Simulation summary

Task: estimate the PBE result for Pd₃Ag (space group I4/mmm).
Answer: lowest optical phonon at the zone centre (negative if imaginary) 129.7 cm⁻¹

Q: What does PBE give for ZrSnO₄ (space group Pnc2)?
A: The electron effective mass is 0.55 m_e.

Task: estimate the MEAM (force field) result for Fe₅Co₃ (space group C2/m) ((001) in-plane biaxial strain of +1.2%).
Answer: volume 11.7 Å³/atom

Q: What does PBEsol give for CuCoSeTe (space group R3m)?
A: The density of states within about 0.2 eV of the Fermi level is 0.651 states/eV per atom and the mean Fermi velocity is 3.872 10⁵ m/s.

Task: estimate the rigid-ion Morse (force field) result for Sr₂ZrSnO₆ (space group I4/m) (-2.4% biaxial strain in (100), no Poisson relaxation).
Answer: energy relative to the unstrained cell 20.80 meV/atom and mean in-plane stress, positive in tension -10.77 GPa

Q: What does r2SCAN give for ordered Ba₁.₅Sr₀.₅ZrNbO₆ (space group I4mm) (+1% axial strain along [001] at fixed cross-section)?
A: The density of states within about 0.4 eV of the Fermi level is 0.204 states/eV per atom.

Task: estimate the PBEsol result for WMoO6 (space group Amm2) (-2% biaxial strain in the (001) plane).
Answer: longest distance from Mo to its first shell of neighbours 1.861 Å and strain normal to the (001) plane 2.135 %

Task: estimate the rigid-ion Morse (force field) result for Mg₃Zn₄O₇ (space group R3m) (remark: without LO-TO splitting).
Answer: highest zone-center phonon 705 cm-1

Q: What does PBEsol give for NaNbNCl (space group P6̄m2)?
A: The formation energy is -0.69 eV/atom.

As measured, unstrained SrTiO3 (cubic perovskite, Pm-3m) has a highest zone-centre phonon of 546 cm⁻¹ (earlier experimental reports).
Q: What does PET-OMAD-S (machine-learned potential) give for cubic SrTiO₃ (+1.6% axial strain along [111] at fixed cross-section) (remark: without LO-TO splitting)?
A: The highest zone-center phonon is 513 cm-1.

Task: estimate the PBE result for PdCo₂Si₆ (space group Immm).
Answer: density of states within about 0.2 eV of the Fermi level 0.289 states/eV per atom

Task: estimate the RPBE result for Fe₆TeSe₅ (space group R3) (P = 8 GPa).
Answer: largest spin moment on one atom 2.490 μB